An isolated sheet of iron phosphorus trisulfide was studied in vdW-DF2, where its maximum site-projected spin moment equals 3.429 Bohr magnetons.
triclinic sodium ferrate(IV) (P-1, triclinic) was studied in LDA, where its maximum site-projected spin moment equals 2.885 Bohr magnetons. Experiment gives it an ordered moment of 3.36 μB (for Fe, 2 K, neutron powder diffraction).
Within HSE06, the neutral Bi vacancy (V<sub>Bi</sub>) (site 2 of 3) in triclinic Bi<sub>3</sub>SbSTe<sub>5</sub> (P1, triclinic) (30-atom supercell) is found to have a maximum site-projected spin moment of 0.207 Bohr magnetons.
The neutral O vacancy (V<sub>O</sub>) (site 2 of 3) in Ruddlesden–Popper Ba<sub>3</sub>Zr<sub>2</sub>O<sub>7</sub> (24-atom supercell) was studied in r2SCAN+rVV10, where its maximum site-projected spin moment equals 0.000 Bohr magnetons.
Within PBEsol+U, Zn2Mn3O8 (P63mc) is found to have a maximum site-projected spin moment of 2.994 Bohr magnetons.
Mn2VPO7 (Cm) was studied in r²SCAN, where its maximum site-projected spin moment equals 3.902 Bohr magnetons.
A neutral Ge vacancy (site 3 of 3) in SiGe3N4O2 (P1) (30-atom cell) was studied in r²SCAN, where its maximum site-projected spin moment equals 0.705 Bohr magnetons.
Within r²SCAN, monoclinic cuprous chromite (C2/m, monoclinic) is found to have a maximum site-projected spin moment of 2.840 Bohr magnetons. In experiments on CuCrO2 (R-3m), the ordered moment is 2.8 μB (single crystal, for Cr, 5 K, neutron diffraction).
Within r2SCAN+rVV10, CrSBr (Pmmn) is found to have a maximum site-projected spin moment of 3.013 Bohr magnetons. In experiments on CrSBr (Pmmn), the ordered moment is 3.09 μB (orthorhombic FeOCl-type, for Cr, 1.8 K, neutron powder diffraction).
A (110)-oriented film of cadmium oxide (around 9 angstroms thick, outermost cadmium swapped out for nickel) was studied in r²SCAN, where its maximum site-projected spin moment equals 1.546 Bohr magnetons.
An isolated sheet of ordered CrBr<sub>0.5</sub>Cl<sub>2.5</sub> was studied in SCAN, where its maximum site-projected spin moment equals 2.720 Bohr magnetons.
Within r²SCAN, MnCr2O4 (F-43m) is found to have a maximum site-projected spin moment of 3.932 Bohr magnetons.
orthorhombic HfV<sub>2</sub>TiO<sub>8</sub> (Pmmm, orthorhombic) was studied in PBE, where its maximum site-projected spin moment equals 0.831 Bohr magnetons.
Within r²SCAN, orthorhombic RbCuBr<sub>3</sub>(010) (Pbcn, orthorhombic) (film thickness 12.2 Å) (remark: not the ground state) is found to have a maximum site-projected spin moment of 0.503 Bohr magnetons.
The neutral Si vacancy (V<sub>Si</sub>) in orthorhombic ordered Ge<sub>0.5</sub>Si<sub>0.5</sub>O<sub>2</sub> (C222<sub>1</sub>, orthorhombic) (24-atom supercell) was studied in PBE (remark: doubtful), where its maximum site-projected spin moment equals 0.584 Bohr magnetons.
Within revPBE, triclinic Ti<sub>2</sub>NbVO<sub>8</sub> (P1, triclinic) (remark: doubtful: the moment doesn't fit the electron count, so bands are partly filled on this k-mesh) is found to have a maximum site-projected spin moment of 1.427 Bohr magnetons.
Within AM05, tetragonal chromium nitride (I4/mmm, tetragonal) is found to have a maximum site-projected spin moment of 2.233 Bohr magnetons. As measured, CrN (orthorhombic antiferromagnetic, Pnma) has an ordered moment of 2.36 μB (for Cr, neutron diffraction).
Cu2FeSnS4 (Fmm2) was studied in r2SCAN+rVV10, where its maximum site-projected spin moment equals 3.200 Bohr magnetons.
A P substitutional (P<sub>C</sub>) in a sheet of carbon (substituted fraction x = 1/32) was studied in PBE (remark: doubtful: the result may have an error that comes from the set-up or the analysis), where its maximum site-projected spin moment equals 0.057 Bohr magnetons.
Within mBJ, orthorhombic K<sub>4</sub>MnZnTe<sub>4</sub> (I222, orthorhombic) is found to have a maximum site-projected spin moment of 4.315 Bohr magnetons.
Within HSE06, monoclinic TiTaO<sub>4</sub> (P2<sub>1</sub>/c, monoclinic) is found to have a maximum site-projected spin moment of 0.676 Bohr magnetons.
Within r²SCAN, the neutral Cl vacancy (V<sub>Cl</sub>) (site 2 of 2) in monoclinic ordered KCl<sub>0.8</sub>I<sub>0.2</sub> (C2/m, monoclinic) (30-atom supercell) is found to have a maximum site-projected spin moment of 0.011 Bohr magnetons.
Within PBE+D3(BJ), Bi_{Se} in WVS₃Se (P3m1) (site fraction 1/4) is found to have a maximum site-projected spin moment of 0.298 Bohr magnetons.
The (11-20) surface of NaCrS2 (P-3m1) (7.0 Å film) was studied in PBE+U, where its maximum site-projected spin moment equals 3.164 Bohr magnetons.